Simulation summary

BaTiO₃ in #38, -1% (100) biaxial strain | rigid-ion Morse (force field) (remark: doubtful) | volume 12.7 Å³ per atom; vs observed: unstrained BaTiO3 (Amm2): volume = 12.85 Å³/atom (diffraction)
D022 VAl₃ in #139 | PET-MAD-S 1.6 (machine-learned potential) | lowest optical phonon at the zone centre (negative if imaginary) 252.0 cm⁻¹
RuIrO₄ in #113, +1.5% (110) biaxial strain | r2SCAN | lattice constant a 4.510 Å | lattice constant c 6.390 Å | density 9.130 g/cm³ | mean distance to the nearest neighbour 1.966 Å | shortest distance from O to its first shell of neighbours 1.938 Å | longest distance from O to its first shell of neighbours 2.031 Å
CoCuAl in #107 | MACE-MPA-0 (machine-learned potential) | formation energy -0.21 eV per atom
Cd2SSe in P4/mmm | PET-OMAD-S (machine-learned potential) | shear modulus (Hill average) 32.48 GPa | Young's modulus (Hill average) 84.85 GPa | elastic constant C11 114.6 GPa | elastic constant C12 59.61 GPa | elastic constant C13 44.26 GPa | elastic constant C33 131.7 GPa
MgSb2O6 in P42/mnm, +3% biaxial strain in the (001) plane, other dimensions held | PBE0@PBE | computed band gap 3.00 eV; vs observed: unstrained MgSb2O6 (P42/mnm): optical gap = 4.3 eV (powder, optical)
Ag₅CuSn₂ in #25, under uniaxial strain of +1.5% in the [100] direction | MACE-MPA-0 (machine-learned potential) | energy relative to the unstrained cell 0.655 meV/atom | uniaxial stress, positive in tension 0.731 GPa
SnC in #160, -1.5% (0001) biaxial strain | r2SCAN (remark: doubtful: it includes the strain energy of another functional's geometry) | energy relative to the unstrained cell 0.049 meV/atom
Co₂NiMn in #139 | PBE | magnetic moment 1.75 μB per atom
Ag2PdPbO4 in I-4m2 | PBEsol | formation energy -0.36 eV per atom
SnPtS₄ in #164 | HSE03 | computed band gap 1.06 eV
rock-salt NaF in Fm-3m | GW (G0W0 from PBE) | computed band gap 10.57 eV; vs observed: band gap = 11.5 eV